- α-cristobalite GeO2 [P41212]: HSE06 average volume per atom 16 Å³/atom; vs observed: GeO2 (P42/mnm): volume 9.20 Å³/atom (diffraction)
- wurtzite MgSe [P63mc]: derived from G0W0 with the Wannier-Mott model (from r²SCAN) calculated distance of the optical gap E_opt from 4.4 eV 0.11 eV
- C1 Ru3 Sc1 [Pm-3m]: r2SCAN modulus of rigidity 151 GPa, Young's modulus 379 GPa
- Na4IrO4 [I4/m]: HSE06 E_g^HSE06 2.39 eV